Simulation summary

According to PBEsol, Ti₂CrIr₂CuGa₂ in P4̄m2, tetragonal (+0.5% uniaxial strain parallel to [100]) has a volume per atom of 13.7 Å³ per atom.

According to SevenNet-l3i5 (machine-learned potential), Pb3CdTe4 in P-43m has a volume per atom of 45.8 Å³ per atom.

At the MACE-MPA-0 (machine-learned potential) level, Nb₂Co₃Al₃ in P4mm, tetragonal shows a volume per atom of 13.9 Å³ per atom.

According to r2SCAN+D3(BJ), In₄Ga₂Te₃Se₃ in P3m1, trigonal ((0001) plane strained biaxially by +2.4%) has a volume per atom of 31.7 Å³ per atom.

According to PET-OMat-S (machine-learned potential), BaSr₄La in Amm2, orthorhombic has a volume per atom of 52.3 Å³ per atom.

At the r2SCAN level, Y₂Hg₂In in P4/mbm, tetragonal ((100) plane strained biaxially by -3%) shows a volume per atom of 24.8 Å³ per atom.

According to PBEsol, MnFe₄Co₁₅ in P4/mmm, tetragonal has a volume per atom of 10.4 Å³ per atom.

At the PBEsol level, Cs₂Rb₂HgSb₂ in R3̄m, rhombohedral shows a volume per atom of 50.7 Å³ per atom.

At the HSE06 level, Cs₃K₂AuBi₂ in R3̄m, rhombohedral shows a volume per atom of 44.1 Å³ per atom.

At the r2SCAN level, HfCu5Au4 in C2/m shows a volume per atom of 14.8 Å³ per atom.

At the HSE06+D3 level, CClF₃ in Cmc2₁, orthorhombic (at a pressure of 6 GPa) shows a volume per atom of 12.3 Å³ per atom.

At the LDA level, ZnIn₂GeO₆ in R3, rhombohedral shows a volume per atom of 11.0 Å³ per atom.

According to r2SCAN, CsRb₃Mn₂Sb₄ in Amm2, orthorhombic has a volume per atom of 38.4 Å³ per atom.

At the r2SCAN level, IrNiAg₂Al₆ in Amm2, orthorhombic shows a volume per atom of 14.7 Å³ per atom.

According to optB88-vdW, inverse perovskite Ca₃SnO (at a pressure of 0.5 GPa) has a volume per atom of 22.2 Å³ per atom. In the lab, Ca3SnO (Pm-3m) at ambient pressure shows a volume of 22.59 Å³/atom (diffraction).

According to r2SCAN, Rh4NiCu5 in P3m1 (-0.5% biaxial strain in the (0001) plane) has a volume per atom of 12.5 Å³ per atom.

At the PET-OMAD-S (machine-learned potential) level, Li₃MgGa₄ in P4̄m2, tetragonal shows a volume per atom of 16.2 Å³ per atom.

According to PET-OMAD-S (machine-learned potential), KMg4PAs2 in P4/mmm (at 2 GPa) has a volume per atom of 22.6 Å³ per atom.

According to r2SCAN, Sr₂Bi₂S₇ in Imma, orthorhombic has a volume per atom of 26.9 Å³ per atom.

At the HSE06 level, CaSb₄ in P2₁/c, monoclinic shows a volume per atom of 36.4 Å³ per atom.

According to PBEsol, FePd2Ni in P2/m (at 8 GPa) has a volume per atom of 12.6 Å³ per atom.

At the MACE-MPA-0 (machine-learned potential) level, Sc₄IrCo in P4/mmm, tetragonal shows a volume per atom of 19.6 Å³ per atom.

According to vdW-DF-cx, SrRhIrGe₂ in I4̄m2, tetragonal ((110) plane strained biaxially by +1%) has a volume per atom of 19.2 Å³ per atom.

At the rVV10 level, B27-TiB ((010) plane strained biaxially by +2.4%) shows a volume per atom of 11.1 Å³ per atom. Experiment gives unstrained TiB (Pnma) a volume of 10.67 Å³/atom (diffraction).